{"formula": "MnCoNi4Al4", "sg": "P4mm", "case": "+3% biaxial strain in the (001) plane", "xc": "PBE", "average volume per atom [Å³ per atom]": 12.3}
{"formula": "SiGe", "sg": "I-4m2", "xc": "PBEsol", "average volume per atom [Å³ per atom]": 16.7}
{"formula": "Zr3CN2", "sg": "C2/m", "case": "C2/m order with 50% unlike pairs", "xc": "PBEsol", "N(E) within ~0.4 eV of E_F [states/eV per atom]": 0.272}
{"formula": "HfVSe4", "case": "freestanding sheet", "xc": "PBE", "remark": "doubtful", "vacuum work function [eV]": 5.14}
{"formula": "LuGaO3", "sg": "P63/mmc", "case": "-0.5% biaxial strain in the (0001) plane", "xc": "TPSS", "remark": "doubtful", "strain energy [meV/atom]": 0.522, "avg. in-plane stress (+ = tension) [GPa]": -1.191}
{"formula": "In3As2Sb", "sg": "Cm", "xc": "r²SCAN", "average volume per atom [Å³ per atom]": 30.7}
{"formula": "LiEuPdSi2", "sg": "P4/nmm", "xc": "PBE+U", "total magnetic moment per atom [μB/atom]": 0.00}
{"formula": "rock-salt MnTe", "sg": "Fm-3m", "experimental value": "MnTe (P63/mmc): bulk modulus 54 GPa", "xc": "PET-OMat-S (machine-learned potential)", "remark": "not the ground state", "compression modulus [GPa]": 48}
{"formula": "Te", "sg": "Pmc21", "xc": "LDA", "N(E) within ~0.2 eV of E_F [states/eV per atom]": 0.554, "Fermi velocity averaged over the Fermi surface [10⁵ m/s]": 11.08}
{"formula": "Al2SbAs", "sg": "P3m1", "xc": "PET-OMat-S (machine-learned potential)", "compression modulus [GPa]": 57}
{"formula": "Hf5CN4", "sg": "R-3m", "xc": "PBEsol", "heat of formation [eV/atom]": -1.81}
{"formula": "Pb2HfTiO6", "sg": "Pmm2", "xc": "PBEsol", "remark": "doubtful", "directional harmonic mean hole mass ⟨1/m_h*⟩⁻¹ [m_e]": 0.509}
{"formula": "columbite TiO2", "case": "-0.5% biaxial strain in the (001) plane", "xc": "PET-OMAD-S (machine-learned potential)", "strain energy [meV/atom]": 0.571, "avg. in-plane stress (+ = tension) [GPa]": -1.794}
{"formula": "Sr2TiSnO6", "sg": "P4/mmm", "case": "at 4 GPa", "xc": "PBEsol", "theoretical band-gap energy [eV]": 1.94}
{"formula": "SnSi2O6", "sg": "C2", "case": "-1.5% biaxial strain in the (001) plane", "xc": "PBEsol", "theoretical band-gap energy [eV]": 3.36}
{"formula": "bct C", "sg": "I4/mmm", "experimental value": "C (Fd-3m): volume 5.67 Å³/atom (303 K, diffraction)", "xc": "LDA", "average volume per atom [Å³ per atom]": 5.8}
{"formula": "GaBAsSb", "sg": "R3m", "xc": "PBE+D3(BJ)", "electron effective mass [m_e]": 0.29}
{"formula": "cubic PbZrO3", "xc": "LDA", "heat of formation [eV/atom]": -2.84}
{"formula": "zinc-blende InSb", "sg": "F-43m", "case": "+2% uniaxial strain along [001]", "xc": "PET-OMat-S (machine-learned potential)", "lowest ω_opt(Γ) (< 0 if imaginary) [cm^-1]": 159.7}
{"formula": "Al5InN6", "sg": "P31m", "xc": "PBEsol+D3(BJ)", "theoretical band-gap energy [eV]": 3.13}
{"formula": "IrSn4", "sg": "Ccce", "case": "+0.75% biaxial strain in the (001) plane", "xc": "r²SCAN", "distance from Ir to its farthest first-shell neighbor [Å]": 2.772, "out-of-plane strain ε_⊥ for the (001) orientation [%]": -0.514}
{"formula": "AgInOS", "sg": "P3m1", "case": "at 2 GPa", "xc": "PBE", "N(E) within ~0.2 eV of E_F [states/eV per atom]": 0.419, "Fermi velocity averaged over the Fermi surface [10⁵ m/s]": 2.736}
{"formula": "As2Se3", "case": "freestanding sheet", "xc": "PBE", "a [Å]": 3.775, "cell parameter along the b axis [Å]": 9.707, "mean nearest-neighbour (NN) spacing [Å]": 2.520, "thickness between the outermost atoms [Å]": 5.784, "shortest Se–neighbor distance in the first coordination shell [Å]": 2.435, "distance from Se to its farthest first-shell neighbor [Å]": 2.830}
{"formula": "Co2Pd2SiGe", "sg": "Pm", "xc": "PET-OMat-S (machine-learned potential)", "average volume per atom [Å³ per atom]": 13.1}